Computed values

## molybdenum monophosphide (I41md, no. 109)
LDA results
remark: doubtful: it includes the strain energy of another functional's geometry
formation energy: -0.72 eV/atom

## CsInBr2 (C2/c)
MACE-MPA-0 (machine-learned potential) results
remark: doubtful: it relaxed to a cell whose proportions differ from the given one's by over 8%
volume: 46.9 Å³/atom

## CaCuMg (Pbcm, no. 57)
HSE06 results
remark: doubtful: it includes the strain energy of another functional's geometry
formation energy: -0.10 eV/atom

## chalcopyrite Sb2SiZn, (110) surface, 6.4 Å thin film
HSE06 results
ionization energy: 5.13 eV

## CuGe2Mg3Y3 (P-62m, no. 189), point defect Cu_Y (q = 0), supercell size: 27 atoms
r2SCAN+D3(BJ)-ATM results
density of states within about 0.4 eV of the Fermi level: 0.294 states/eV per atom

## AuPdPt4 (P4/mmm, no. 123), (101) surface, 10.8 Å thin film
r²SCAN results
surface energy: 1.66 J/m2

## Ba3BiHf2O9 (P-3, no. 147), point defect Y_Ba (site 2 of 2), 1/9 substitution
GGA-PBEsol results
remark: doubtful: the result may have an error that comes from the set-up or the analysis
mean distance from the doped site to its 12 nearest neighbours: 2.848 Å

## InLaPdPt (R3m, no. 160), (11-20) surface, 9.2 Å thin film
r²SCAN results
density of states within about 0.2 eV of the Fermi level: 0.577 states/eV per atom

## Fe5Co3B8 (Pm)
r2SCAN+rVV10 results
density of states within about 0.4 eV of the Fermi level: 0.535 states/eV per atom
spin polarisation near the Fermi level: -26.38 %
largest spin moment on one atom: 2.093 μB

## LaScRhSi2 (I-4m2), (100) surface, 6.2 Å film
LDA results
density of states within about 0.2 eV of the Fermi level: 0.633 states/eV per atom

## Ru2Si2U (I4/mmm, no. 139), (100) surface, 8.2 Å thin film
LDA results
remark: not the ground state
theoretical band gap: 0.00 eV
experimental value: bulk Ru2Si2U (I4/mmm): band gap = 0 eV (a metal, no gap)

## palladium(II) sulfide (P42/mmc, no. 131), (101) surface, 12.1 Å thin film
GGA-PBEsol results
ionization energy: 5.51 eV

## B4CrTa (P6/mmm, no. 191), (11-20) surface, 9.2 Å thin film
r²SCAN results
net magnetic moment: 0.27 μB/atom

## AsCa4P3Pd4 (Fmm2, no. 42)
GGA-PBEsol results
volume: 19.7 Å³/atom

## cadmium carbodiimide (R-3m, no. 166), point defect Ti_Cd, 1/16 substitution
TASK results
net spin moment of the cell: 1.998 μB
largest spin moment on one atom: 1.615 μB

## CoNi2Si4Ti2 (P3m1, no. 156)
GGA-PBEsol results
formation energy: -0.67 eV/atom

## Bi2InY (P4/mmm, no. 123), (110) surface, 11.8 Å thin film
r²SCAN results
density of states within about 0.2 eV of the Fermi level: 0.503 states/eV per atom

## Co3Ni3Pd (I4mm, no. 107), (100) surface, 3.8 Å thin film
r²SCAN results
surface energy: 2.29 J/m2

## Ga2MoNb2 (P4/mbm, no. 127), (101) surface, 6.2 Å thin film
HISS results
remark: doubtful: it includes the strain energy of another functional's geometry
surface energy: 2.61 J/m2

## BaGa2Pt2Sr (P-3m1, no. 164), (11-20) surface, 8.7 Å thin film
GGA-PBEsol results
work function: 3.27 eV

## CdMgPd9Ta (I4/mmm, no. 139)
r2SCAN+D3(BJ)-ATM results
density of states within about 0.4 eV of the Fermi level: 0.646 states/eV per atom

## InTa3 (P4/mmm, no. 123)
SG4 results
elastic Debye temperature: 295.9 K

## WNiRu3 (Cm)
PET-OMat-S (machine-learned potential) results
formation energy: 0.04 eV/atom

## Pt3Si2Sr (P63/mmc, no. 194), point defect Au_Pt (7-fold site), 1/18 substitution
SevenNet-0 (machine-learned potential) results
substitution energy: 0.99 eV

## CoSn2Zr6 (P-62m, no. 189), point defect Zr_Sn (q = 0), supercell size: 27 atoms
LDA results
density of states within about 0.4 eV of the Fermi level: 1.052 states/eV per atom

## CoNi2Pt (P4/mmm, no. 123)
EAM (force field) results
shear modulus (Hill average): 63.51 GPa
Young's modulus (Hill average): 172.6 GPa
elastic constant C11: 251.5 GPa
elastic constant C12: 183.4 GPa
elastic constant C13: 180.3 GPa
elastic constant C33: 244.2 GPa

## Ba5SSe4 (Immm, no. 71), (100) surface, 6.9 Å thin film
MACE-MPA-0 (machine-learned potential) results
surface energy: 0.66 J/m2

## ClIPb (P4/nmm, no. 129), (100) surface, 7.1 Å thin film
r²SCAN results
surface energy: 0.16 J/m2

## PtGe2 (Pnnm), (110) surface, 16.9 Å film
r²SCAN results
theoretical band gap: 0.00 eV
experimental value: bulk PtGe2 (Pnnm): band gap = 0 eV (metallic, no gap)

## AlIn2 (Fddd, no. 70), (010) surface, 4.8 Å thin film
HSE06 results
work function: 4.24 eV

## MoS2TaTe2 (Pm, no. 6), atomically thin sheet, 1 ML
HSE06 results
theoretical band gap: 0.00 eV

## TiSi2C3 (P3m1), (11-20) surface, 4.7 Å film
LDA results
remark: doubtful: it includes the strain energy of another functional's geometry
surface energy: 2.76 J/m2